Calculated properties

At the HSE06@PBE level, the (11-20) face of ferroelectric LiTaO3 (space group R3c, rhombohedral) (film thickness 10.3 Å) shows a valence band maximum below the vacuum level of 8.01 eV.
At the PET-OMAD-S (machine-learned potential) level, Mg3SiGe2N6 (space group P31m) shows a polycrystalline shear modulus in the Voigt-Reuss-Hill approximation of 77.89 GPa, a VRH-averaged elastic modulus E of 197.8 GPa, a highest zone-center phonon frequency of the computed cell of 990.8 1/cm and an E_mix (ref. MgGeN2 and MgSiN2, both P3m1) of -5.591 meV atom⁻¹.
At the HSE06@PBE level, the (001) surface of GeSiO4 (space group P21/c) (9.4 Å film) shows a valence band maximum below the vacuum level of 8.54 eV.
At the DFT-PBEsol level, the (110) face of orthorhombic TiTaC (space group Imma, orthorhombic) (film thickness 8.7 Å) shows a DOS near EF (about ±0.2 eV) of 0.642 states/eV per atom.
At the DFT-PBE level, the (10-10) face of L1₁-ordered PtCu (film thickness 3.9 Å) shows a work function of 5.25 eV.
At the DFT-HSE06 level, the (11-20) face of trigonal CdHgZnSe3 (space group P3m1, trigonal) (film thickness 10.5 Å) shows a calculated minimum direct band gap of 1.871 eV.
According to DFT-r2SCAN, the (110) face of B3 AlAs (film thickness 4.0 Å) has an E_surf of 0.69 J m-2.
At the DFT-r2SCAN level, the neutral B self-interstitial (B_i) in trigonal In2GaB3N3P3 (space group P31m, trigonal) (vs. pure elements, 36 atoms/cell) (remark: doubtful: it includes the strain energy of another functional's geometry) shows a formation energy of 3.13 eV.
According to DFT-r2SCAN, the (11-20) surface of PbCdSSe (space group R3m) (6.3 Å film) has a conduction band minimum below the vacuum level of 3.63 eV.
At the DFT-PBEsol level, the (100) face of tetragonal MgTaNbO6 (space group P-421m, tetragonal) (film thickness 4.7 Å) shows a calculated minimum direct band gap of 3.163 eV.
According to DFT-r2SCAN, InGa4AlN6 (space group Cm) has a mean atomic volume of 11.8 Å3/atom.
At the DFT (LDA) level, MoO3-II (space group P21/m) shows a calculated minimum direct band gap of 2.604 eV. In the lab, MoO3 (orthorhombic alpha-MoO3, Pnma) shows a smallest direct gap of 3.2 eV (nanostructure, diffuse reflectance spectroscopy).
According to MACE-MPA-0 (machine-learned potential), Al6O (space group R-3m) has a ΔEf of -0.45 eV/atom.
At the RPBE level, the (10-11) face of hexagonal Na3Sb (film thickness 8.3 Å) shows a valence band maximum below the vacuum level of 2.69 eV. In the lab, Na3Sb (P63/mmc) shows an ionisation energy of 3.1 eV (film, effective photoemission threshold of photocathode).
According to MS2, a neutral Ta-on-Hf antisite (Ta_Hf) in tetragonal Hf4TaC5 (space group I4/m, tetragonal) (vs. pure elements, 30 atoms/cell) (remark: doubtful: it includes the strain energy of another functional's geometry) has a formation energy of 0.83 eV.
At the DFT-PBE level, orthorhombic In4Ga4P2Sb5As (space group Fmm2, orthorhombic) shows an E_mix (ref. In2Ga2PAs3 and In2Ga2PSb3, both Pmm2) of 6.971 meV atom⁻¹.